First-principles data

HSE06@PBE gives Mg3Zn5Se8 (space group Pm, #6) a calculated minimum direct band gap of 2.699 eV.

HSE06@PBE gives HfSSe (space group C2/m, #12) a calculated minimum direct band gap of 1.431 eV.

HSE06 hybrid DFT predicts that tetragonal PbTiO3 (space group P4mm, #99) (under uniaxial strain of -3% in the [100] direction) has a calculated minimum direct band gap of 3.672 eV.

GW (G₀W₀@PBE) predicts that wurtzite CdS (space group P6_3mc, #186) has a calculated minimum direct band gap of 2.021 eV. In experiments on it, the band gap is 2.42 eV (hexagonal).

HSE06@PBE predicts that SnSiC2 (space group P-4m2, #115) has a calculated minimum direct band gap of 2.818 eV.

vdW-DF-cx predicts that HfGeTe4 (space group Cmc21) (+0.75% biaxial strain in the (010) plane) has a calculated minimum direct band gap of 0.164 eV.

DFT (PBEsol) predicts that BaCaSn2O6 (space group P4/mmm) has a calculated minimum direct band gap of 1.959 eV.

PBE0 gives Sr3ZrTi2O9 (space group P4/mmm, #123) a calculated minimum direct band gap of 4.322 eV.

WC gives Al3P2As (space group P3m1, #156) (biaxially strained by +2.25% in the (10-10) plane) a calculated minimum direct band gap of 2.020 eV.

DFT (PBEsol) gives wolframite-type ScNbO4 a calculated minimum direct band gap of 3.573 eV. In the lab, it shows a band gap of 4.8 eV (monoclinic wolframite-type, powder, UV-vis diffuse reflectance).

HSE06 hybrid DFT predicts that KAgSeO6 (space group P312) (at 12 GPa) has a calculated minimum direct band gap of 2.218 eV.

HSE06 hybrid DFT predicts that an atomically thin sheet of MoSeTe (ε_biax = +0.5% in plane) has a calculated minimum direct band gap of 1.753 eV.

WC predicts that Hf2Zr3O10 (space group R-3m, #166) (biaxially strained by +3% in the (11-20) plane) has a calculated minimum direct band gap of 3.300 eV.

r2SCAN meta-GGA gives Ga2Al2PAs3 (space group Cm, #8) (under uniaxial strain of +2% in the [100] direction) a calculated minimum direct band gap of 1.470 eV.

DFT (PBEsol) predicts that Al2BP3 (space group P3m1) has a calculated minimum direct band gap of 1.193 eV.

HSE06@PBE predicts that defect chalcopyrite CdGa2Se4 (space group I-4) (-0.5% biaxial strain in the (001) plane) has a calculated minimum direct band gap of 2.100 eV. In the lab, unstrained CdGa2Se4 (I-4) shows a smallest direct gap of 2.43 eV (direct, optical absorption).

HSE06@PBE predicts that LuGaO3 (space group P6_3/mmc, #194) ([0001], [11-20] shear strain component = +0.75%) has a calculated minimum direct band gap of 4.268 eV.

DFT (PBE) predicts that Ga3AlN4 (space group Pm) has a calculated minimum direct band gap of 2.217 eV. In the lab, Ga3AlN4 (alloy, P63mc) shows a band gap of 3.95 eV (film, 106 nm, 300 K, spectroscopic ellipsometry).

DFT (PBEsol) gives Mo2SSe2Te (space group P3m1, #156) (biaxially strained by +0.75% in the (0001) plane) a calculated minimum direct band gap of 1.337 eV.

HSE06 hybrid DFT predicts that an atomically thin sheet of Sb2S3 has a calculated minimum direct band gap of 2.079 eV.

DFT (PBE) gives CaB2PtO6 (space group R-3, #148) (biaxially strained by +1% in the (10-10) plane) a calculated minimum direct band gap of 2.320 eV.

HSE06 hybrid DFT predicts that HfZrGe2O8 (space group Amm2, #38) has a calculated minimum direct band gap of 2.631 eV.

r2SCAN meta-GGA gives HfZrGeSiO8 (space group I-4, #82) a calculated minimum direct band gap of 5.145 eV.

mBJ gives Na2In2GeS6 (space group Cc) a calculated minimum direct band gap of 3.488 eV. When it is measured, the band gap is 3.17 eV (powder, 298 K, UV-vis diffuse reflectance).

HSE06 hybrid DFT predicts that CsMgCl3 (space group P63/mmc) has a calculated minimum direct band gap of 6.806 eV. In experiments on CsMgCl3 (P63/mmc), the band gap is 8.5 eV.

RPBE predicts that LaLuSc2O6 (space group R3, #146) has a calculated minimum direct band gap of 4.140 eV.

HSE06 hybrid DFT predicts that Cd3PbSe4 (space group Amm2, #38) has a calculated minimum direct band gap of 1.783 eV.

r2SCAN+rVV10 predicts that corundum-type Cr2O3 (biaxially strained by -1% in the (10-10) plane) has a calculated minimum direct band gap of 2.552 eV. Measurements on Cr2O3 (corundum, R-3c) find a smallest direct gap of 3.2 eV (film, 300 K, UV-Vis-IR absorption).

DFT (PBE) gives Li2Co3NbO8 (space group R-3m) (remark: doubtful) a calculated minimum direct band gap of 0.842 eV.

HSE06@PBE predicts that β-HGaO2 (space group Pmn21) (+2% biaxial strain in the (001) plane) has a calculated minimum direct band gap of 4.691 eV. In the lab, HGaO2 (Pnma) shows a band gap of 4.9 eV (nanostructure, UV-vis absorption).

HSE06 hybrid DFT gives α-PbO2-type MgH2 (initial space group Pca2_1) a calculated minimum direct band gap of 4.893 eV.

GW (G₀W₀@PBEsol) gives akimotoite (MgSiO3) (space group R-3, #148) (biaxially strained by +3% in the (0001) plane) a calculated minimum direct band gap of 7.971 eV. Measurements on unstrained MgSiO3 (enstatite, Pbca) find a band gap of 8.8 eV (300 K, normal-incidence specular reflectance).